Computed values

compound  case  measured  functional  result
rhombohedral germanium selenide  -  GeSe (Pnma): volume 22.57 Å³/atom (diffraction)  rev-vdW-DF2  volume per atom 23 A^3/atom
C15 ZrZn2  H_i^×, 24-site supercell, μ_Zn at the Zn-rich limit  -  PBE  defect formation energy -0.1 eV